## NaMgAsO4 (I-4, #82)
DFT (PBEsol) results
remark: without LO-TO splitting
highest-frequency Γ mode without LO–TO splitting: 827 cm^-1

## BaPbSe2 (P4/mmm)
WC results
effective mass of electrons: 0.16 m₀

## AgSe (C2/m)
vdW-DF3-opt2 results
near-Fermi-level density of states (DOS, window half-width ≈ 0.4 eV): 0.431 states/eV per atom

## CaMnSi2O6 (R-3), -2% uniaxial strain along [11-20]
hybrid DFT (HSE06) results
remark: without LO-TO splitting
highest-frequency Γ mode without LO–TO splitting: 1102 cm^-1

## NaCaLuH6 (P-6, #174), external pressure of 5 GPa
Hartree-Fock results
calculated E_g (direct): 11.99 eV

## KCaScF6 (P-6, #174)
DFT (PBEsol) results
lowest optical-branch frequency at the BZ center (negative for an imaginary mode): 75.04 cm^-1
direction-averaged optical dielectric constant: 2.621
mean long-wavelength refractive index: 1.619
birefringence Δn (n_e − n_o): 0.041

## Zr4SiGe (I422)
DFT (r2SCAN) results
density: 6.533 g/cm³
mean nearest-neighbor separation: 2.787 Å
mean separation ⟨d⟩ between silicon and its 10 closest neighbors: 2.810 Å
mean separation ⟨d⟩ between germanium and its 10 closest neighbors: 2.810 Å

## Sc2Te2O6ClF (Pm, #6)
SevenNet-l3i5+D3(BJ) (machine-learned potential) results
lowest optical-branch frequency at the BZ center (negative for an imaginary mode): 35.37 cm^-1

## Ta3CrMo2 (P4/mmm, #123), lattice fixed to that of Ta3WMo2
DFT (PBEsol) results
near-Fermi-level density of states (DOS, window half-width ≈ 0.2 eV): 0.860 states/eV per atom

## CsLi2Cl3 (P-4m2, #115)
DFT (PBEsol) results
calculated band gap E_g: 5.50 eV

## PbCd3Te4 (Cm, #8)
hybrid DFT (HSE06) results
calculated band gap E_g: 1.36 eV

## WPt2 (I4/mmm, #139), lattice fixed to that of TaPt2
r²SCAN-L results
near-Fermi-level density of states (DOS, window half-width ≈ 0.2 eV): 0.674 states/eV per atom
mean carrier speed at the Fermi energy: 2.139 10⁵ m/s

## GaN (gallium(III) nitride), +3% biaxial strain parallel to (10-10), zero out-of-plane strain
GAM results
strain-induced change in total energy: 22.91 meV per atom
direction-averaged in-plane stress σ_ip (positive for tension): 9.751 GPa

## Cs2Ag2ZrS3Se (P1, #1)
DFT (PBEsol) results
calculated band gap E_g: 2.06 eV

## Ti2Cu (P2_1/m, #11)
r²SCAN+SOC results
remark: doubtful: it includes the strain energy of another functional's geometry
ΔE_f: -0.05 eV per atom
observed: Ti2Cu (I4/mmm): formation enthalpy = -24.6 kJ/mol (calorimetry)

## Pb3GeSi6 (R3m, #160)
DFT (r2SCAN) results
remark: without LO-TO splitting
highest-frequency Γ mode without LO–TO splitting: 454 cm^-1

## La2Au4Zn2GaSn (C222, #21)
DFT (r2SCAN) results
near-Fermi-level density of states (DOS, window half-width ≈ 0.4 eV): 0.523 states/eV per atom
Γ-point frequency of the computational cell's topmost phonon branch: 186.3 cm^-1
E_mix (ref. LaAu2ZnGa and LaAu2ZnSn, both I-4m2): -2.018 meV per atom

## hcp aluminium (P6_3/mmc, #194)
WC results
cell volume per atom: 16.3 Å³/atom
observed: Al (Fm-3m): volume = 16.60 Å³/atom (diffraction)

## LaAgZnGa2 (F222, #22)
DFT (r2SCAN) results
calculated band gap E_g: 0.00 eV

## RhPS (P213)
DFT (r2SCAN) results
modulus of rigidity (Hill average): 116.2 GPa
aggregate Young's modulus Y (VRH): 284.8 GPa
elastic stiffness coefficient c11: 386.0 GPa
elastic stiffness coefficient c12: 66.41 GPa
elastic stiffness coefficient c44: 93.71 GPa

## TiGeSi2O8 (Immm, #71), ε_biax = +0.8% in the (001) plane
DFT (r2SCAN) results
lattice constant a: 5.627 Å
unit cell dimension b: 6.168 Å
lattice constant c: 6.184 Å
density: 4.714 g/cm³
mean nearest-neighbor separation: 1.822 Å
d_min(Ge–first shell): 1.877 Å

## MgMo2O4 (Fd-3m, #227), external pressure of 6 GPa
PBEsol+DMFT results
long-time d-shell moment in the paramagnet (maximum over sites): 0.357 μB
largest unscreened (instantaneous) d-shell local moment: 1.747 μB
mass enhancement m*/m: 1.436

## Nb2Ti3Ir (R-3m)
DFT (r2SCAN) results
remark: without LO-TO splitting
highest-frequency Γ mode without LO–TO splitting: 417 cm^-1

## Ba2Cd2P2O (I4/mmm, #139)
MACE-MPA-0 (machine-learned potential) results
cell volume per atom: 25.0 Å³/atom